Compound, Symmetry, Case, observed, Functional, Remark, Result
triclinic Ba6Al4(B6O13)(B6O14)(BO3)2, P-1, -, "volume 12.44 Å³/atom (290 K, diffraction)", HSE06+D3, -, atomic volume 12.3 Å³/atom
tetragonal thulium nickel borocarbide (TmNi2B2C), I4/mmm, -, -, revTPSS, -, E_f -0.55 eV per atom
B2 HoRh, -, -, -, PBE0, 4f moments left out, net magnetization 0.00 Bohr magnetons per atom
cubic nickel disulfide, -, -, -, optB86b-vdW, in its own antiferromagnetic order, net magnetization 0.00 Bohr magnetons per atom
cubic calcium titanate, Pm-3m, -, "CaTiO3 (Pnma): formation enthalpy -1661 kJ/mol, or -3.442 eV/atom (298 K, Kubaschewski's thermochemical tables)", optB88-vdW, -, E_f -3.40 eV per atom
Cs2CdGe3Se8, P212121, on the r2SCAN+rVV10 structure, band gap 2.49 eV (orthorhombic), LAK, -, computed band gap 2.07 eV
KAl3(SO4)2(OH)6, R-3m, -, -, r2SCAN+D3, -, speed of sound for longitudinal waves 7.12 km/s; transverse sound velocity v_t 4.43 km/s; Debye characteristic temperature 682 K
FeCr2O4, Fd-3m, -, -, revPBE+D3, D3 may have made this false, μ_spin(Fe) 3.09 Bohr magnetons; μ_spin(Cr) 2.34 Bohr magnetons